DFT results

Task: estimate the DFT (PBEsol) result for TiGe (F4̄3m, cubic).
Answer: volume 23.9 Å³/atom

Task: estimate the PET-OMAD-S (machine-learned potential) result for Nb₄AsP₃ (C2, monoclinic) (+1.5% (001) biaxial strain).
Answer: volume 16.4 Å³/atom

Q: What does DFT (PBEsol) give for InBiF₄ (Cmmm, orthorhombic)?
A: The volume is 21.2 Å³/atom.

Q: What does DFT (PBE) give for TaSbS5 (I4mm)?
A: The volume is 36.4 Å³/atom.

Q: What does PET-MAD-S 1.6+D3(BJ) (machine-learned potential) give for W₄S₃Se₅ (P3m1, trigonal)?
A: The volume is 19.6 Å³/atom.

Task: estimate the r2SCAN meta-GGA result for Y₂HfGeO₇ (Cm, monoclinic) (at a pressure of 5 GPa).
Answer: volume 11.9 Å³/atom

Task: estimate the r2SCAN+SOC result for Pb₂SnTiO₆ (Fm3̄m, cubic) (-0.75% (001) biaxial strain).
Answer: volume 12.7 Å³/atom

Q: What does DFT (PBE) give for CsLaMoO₅ (P4/nmm, tetragonal)?
A: The volume is 19.5 Å³/atom.

Task: estimate the r2SCAN meta-GGA result for KLaSn₂O₆ (P4/mmm, tetragonal) (+1.6% (001) biaxial strain).
Answer: volume 13.7 Å³/atom

Q: What does r2SCAN+rVV10 give for ScGe₂SbTe₅ (P3m1, trigonal)?
A: The volume is 28.9 Å³/atom.

Task: estimate the DFT (PBE) result for Tl₂BrCl (P4/mmm, tetragonal).
Answer: volume 31.9 Å³/atom

Q: What does DFT (PBEsol) give for LaPd₂ (P6/mmm, hexagonal) (-1% (0001) biaxial strain)?
A: The volume is 21.6 Å³/atom.

Q: What does PET-OMat-S (machine-learned potential) give for BST50 (P4/mmm, tetragonal) (+0.75% (001) biaxial strain)?
A: The volume is 12.8 Å³/atom.

Q: What does DFT (PBE) give for LiPrTl2 (R-3m)?
A: The volume is 26.5 Å³/atom.

Measurements on Sb (Pm-3m) find a volume of 31.55 Å³/atom (diffraction).
Task: estimate the r2SCAN+D4 result for Sb (Pm-3m) (started as R-3m).
Answer: volume 29.0 Å³/atom

Task: estimate the WC result for Hg₅S₃Se₂ (R3̄m, rhombohedral).
Answer: volume 21.7 Å³/atom

Task: estimate the PBE+U result for K₅Fe₂MnO₆ (I4̄2d, tetragonal).
Answer: volume 19.0 Å³/atom

Task: estimate the PBE+U result for PbMgS₂ (P3m1, trigonal).
Answer: volume 28.8 Å³/atom

Q: What does r2SCAN meta-GGA give for WTiSi₂ (Pmm2, orthorhombic) (+2% (001) biaxial strain)?
A: The volume is 14.8 Å³/atom.

Task: estimate the PET-OMat-S (machine-learned potential) result for wurtzite gallium antimonide (P6₃mc, hexagonal).
Answer: volume 30.0 Å³/atom

Task: estimate the DFT-LDA result for VWCN (Pmn2₁, orthorhombic).
Answer: volume 9.2 Å³/atom

Task: estimate the DFT-LDA result for MgSr₂TeO₆ (P4/mmm, tetragonal).
Answer: volume 12.5 Å³/atom

Task: estimate the DFT (PBE) result for SnSi11 (Cm) (at 8 GPa).
Answer: volume 21.2 Å³/atom

Measurements on unstrained BaSe3 (P-421m) find a volume of 28.15 Å³/atom (diffraction).
Q: What does r2SCAN meta-GGA give for barium triselenide (P4̄2₁m, tetragonal) (+1.5% (001) biaxial strain)?
A: The volume is 29.5 Å³/atom.